{"compound": "Al5ScN6", "space_group": "P-4m2", "method": "HSE06", "calculated energy gap [eV]": 3.84}
{"compound": "RbCrS2", "space_group": "R3m", "system": "+2% biaxial strain in the (10-10) plane, other dimensions held", "method": "HSE06", "calculated energy gap [eV]": 2.31}
{"compound": "B2PSb", "space_group": "R3m", "method": "PBEsol+D3(BJ)", "calculated energy gap [eV]": 0.35}
{"compound": "Mg2Si2PSbAs2", "space_group": "C2", "system": "-3% biaxial strain in the (001) plane", "method": "HSE06", "calculated energy gap [eV]": 1.41}
{"compound": "AlGaN2", "space_group": "Pmc2_1", "system": "(001) plane strained biaxially by -2%", "method": "DD-RSH-CAM", "calculated energy gap [eV]": 5.14}
{"compound": "TiZrS4", "space_group": "P-1", "method": "PBEsol", "calculated energy gap [eV]": 0.16}
{"compound": "Cs2KZrOH5", "space_group": "I4mm", "method": "HSE06", "calculated energy gap [eV]": 3.08}
{"compound": "V2MgTe4", "space_group": "C2/m", "method": "PBEsol", "remark": "doubtful: the gap is so narrow that the bands may be crossed or inverted", "calculated energy gap [eV]": 0.12}
{"compound": "Zr2N2O", "space_group": "I4/mmm", "system": "-0.8% biaxial strain in the (001) plane", "method": "HSE06", "calculated energy gap [eV]": 2.75}
{"compound": "CoYC", "space_group": "P4_2/mmc", "method": "HSE06", "calculated energy gap [eV]": 0.00, "lab value": "band gap 0 eV (a metal, no gap)"}
{"compound": "Zn2Au3Mo", "space_group": "P4/mmm", "system": "keeping the MoRh3Zn2 lattice", "method": "LAK", "calculated energy gap [eV]": 0.00}
{"compound": "MgCdSSe", "space_group": "P-4m2", "method": "HSE06", "calculated energy gap [eV]": 2.72}
{"compound": "Ti3Si4C7", "space_group": "R3m", "method": "HSE12s+SOC", "calculated energy gap [eV]": 1.47}
{"compound": "GaIn3As4", "space_group": "Pmm2", "method": "HISS", "calculated energy gap [eV]": 0.94, "lab value": "In0.75Ga0.25As (alloy, F-43m): band gap 0.57 eV (12 K, band-to-band photoluminescence peak)"}
{"compound": "RaNa4P2", "space_group": "R-3m", "method": "N12-SX", "calculated energy gap [eV]": 1.40}
{"compound": "GaYSi2", "space_group": "P4/mmm", "method": "PBEsol+SOC", "calculated energy gap [eV]": 0.00}
{"compound": "epsilon-tantalum mononitride", "space_group": "P-62m", "system": "(0001) plane strained biaxially by +0.8%", "method": "HISS+SOC", "calculated energy gap [eV]": 0.00, "lab value": "unstrained TaN (ε, hexagonal, P-62m): band gap 0 eV (a metal, no gap)"}
{"compound": "Ga2AgAsTe2", "space_group": "I-4m2", "method": "r2SCAN", "calculated energy gap [eV]": 0.24}
{"compound": "Sc2GaN3", "space_group": "I4/mmm", "method": "LDA", "calculated energy gap [eV]": 0.33}
{"compound": "PtIrSr2CN", "space_group": "F222", "method": "HISS", "calculated energy gap [eV]": 0.00}
{"compound": "GaAcSrO4", "space_group": "I4mm", "method": "DD-RSH-CAM", "calculated energy gap [eV]": 6.19}
{"compound": "ZrTaC2", "space_group": "Pmmn", "system": "keeping the TaNbC2 lattice", "method": "HSE06", "calculated energy gap [eV]": 0.00}
{"compound": "LiScNiGe", "space_group": "F-43m", "method": "DD-RSH-CAM", "calculated energy gap [eV]": 0.61}
{"compound": "chalcopyrite MgSiAs2", "space_group": "I-42d", "system": "-1% biaxial strain in the (110) plane", "method": "LDA", "calculated energy gap [eV]": 0.98, "lab value": "unstrained MgSiAs2 (I-42d): band gap 1.83 eV"}